Computed values

Task: estimate the MACE-MPA-0 (machine-learned potential) result for an Au_Pd center in Pd₂Si (dipalladium silicide) (Fm3̄m, no. 225) (1/16 substitution).
Answer: energy of substitution 1.1 eV

Q: What does DFT (LDA) give for a Zn_In center (site 1 of 5) in GaIn₅P₆ (Pm, no. 6) (1/10 substitution)?
A: The calculated largest spacing between adjacent energy levels near the Fermi level is 0.704 eV and the calculated E_LUMO − E_HOMO is 0.000 eV.

Task: estimate the DFT-PBEsol result for Ba₃B₆SnGeO₁₆ (P1, no. 1).
Answer: cell volume per atom 12 Å^3/atom

Q: What does PBEsol0 give for a 2D sheet of CdCl2-type cobaltous chloride (R3̄m, no. 166) (1 layer thick)?
A: The valence band maximum below the vacuum level is 8.7 eV.

Q: What does DFT-PBEsol give for a neutral v_Mn center in Mn₂In₂O₇ (Fd3̄m, no. 227) (44-atom supercell)?
A: The net spin magnetisation per cell is 17 μ_B and the largest local spin magnetic moment μ_spin is 2.788 μ_B.

Q: What does PBEsol0 give for SnS₂ (stannic sulfide) (Fd3̄m, no. 227)?
A: The calculated largest spacing between adjacent energy levels near the Fermi level is 2.596 eV and the calculated E_LUMO − E_HOMO is 2.596 eV.
When SnS2 (2H polytype, hexagonal layered, P-3m1) is measured, the band gap is 2.25 eV (single crystal, 300 K, FTIR optical absorption).

Q: What does PET-OMat-S (machine-learned potential) give for W₃SiC₄ (P4̄3m, no. 215)?
A: The formation energy from the elements is 0.5 eV atom⁻¹.

Task: estimate the WC result for a 2D sheet of Ge₂SSe (P2₁/m, no. 11) (1 layer thick) (remark: doubtful).
Answer: hole eff. mass (directional harmonic avg.) 0.296 m₀

Q: What does DFT (LDA) give for Sc₂O₃ (scandium sesquioxide) (R3̄, no. 148) (remark: doubtful: it includes the strain energy of another functional's geometry)?
A: The formation energy from the elements is -3.8 eV atom⁻¹.
Experimentally, Sc2O3 (cubic, Ia-3) has a formation enthalpy of -1908.3 kJ/mol, or -3.9556 eV/atom (298 K).

Q: What does DFT-PBE give for a neutral C_Si center (site 1 of 3) in SnSiC₂ (P3m1, no. 156) (36-atom supercell)?
A: The calculated largest spacing between adjacent energy levels near the Fermi level is 0.999 eV and the calculated E_LUMO − E_HOMO is 0.999 eV.

Task: estimate the r²SCAN+rVV10 result for a Sb_Se center in YSeH (P6̄m2, no. 187) (1/8 substitution).
Answer: net spin magnetisation per cell 0.926 μ_B and largest local spin magnetic moment μ_spin 0.259 μ_B

Q: What does BLYP give for a neutral Li_Nb center in LiGeNbO₅ (Pnma, no. 62) (32-atom supercell)?
A: The net spin magnetisation per cell is 4 μ_B and the largest local spin magnetic moment μ_spin is 1.298 μ_B.

Q: What does vdW-DF-C09 give for an Au_Mg center in ZnMgO₂ (P4̄m2, no. 115) (+2% biaxial strain in the (001) plane, 1/8 doping) (remark: doubtful: it includes the strain energy of another functional's geometry)?
A: The energy of substitution is 7.1 eV.

Q: What does DFT-PBE give for NiPtCo2O4 (P2/m)?
A: The cell volume per atom is 10 Å^3/atom.

Q: What does SevenNet-l3i5 (machine-learned potential) give for a neutral Si vacancy in diamond cubic Si (Fd-3m) (32-atom cell, from the pure elements)?
A: The ΔEf is 2.2 eV.
As measured, Si (Fd-3m) has a vacancy formation energy of 3.6 eV (error 0.2 eV).

Q: What does DFT (r2SCAN) give for a P_O center (site 1 of 6) in Gd₃LaO₆ (Pm, no. 6) (1/18 substitution)?
A: The net spin magnetisation per cell is 64 μ_B and the largest local spin magnetic moment μ_spin is 6.867 μ_B.

Q: What does DFT-PBE give for the (11-20) surface of TaNbN2 (P-6m2) (8.9 Å film)?
A: The work function Φ is 4.0 eV.

Task: estimate the DFT-PBE result for GaInSbAs(112̄0) (P3m1, no. 156) (slab thickness = 4.4 Å).
Answer: conduction band minimum below the vacuum level 3.6 eV

Q: What does DFT-PBEsol give for the (110) surface of CrFeCoZn (F-43m) (4.1 Å film)?
A: The work function Φ is 4.6 eV.

Q: What does PET-OMAD-S (machine-learned potential) give for Mg8TeS3Se4 (R-3m)?
A: The shear modulus (VRH average) is 41.98 GPa, the E_Hill is 103.4 GPa, the elastic tensor component C11 is 119.6 GPa, the elastic tensor component C12 is 35.75 GPa, the elastic tensor component C13 is 37.25 GPa and the elastic tensor component C33 is 117.1 GPa.

Q: What does DFT-PBE give for AlGa₃As₄(010) (Cm, no. 8) (slab thickness = 6.1 Å)?
A: The surface energy γ is 0.6 J/m2.

Task: estimate the DFT-PBE result for a neutral v_N center (next to 2 Al and 2 Ga) in GaAlN₂ (P4̄m2, no. 115) (32-atom cell, chemical potentials of the pure elements) (remark: doubtful: it includes the strain energy of another functional's geometry).
Answer: ΔEf 4.3 eV

Task: estimate the DFT (r2SCAN) result for NiPtSi₂ (Pmn2₁, no. 31).
Answer: cell volume per atom 14 Å^3/atom

Task: estimate the MACE-MPA-0 (machine-learned potential) result for Nb substituting for Ta in TaWS4 (P-6m2) (1 in 4) (remark: doubtful: it includes the strain energy of another functional's geometry).
Answer: energy of substitution 0.0 eV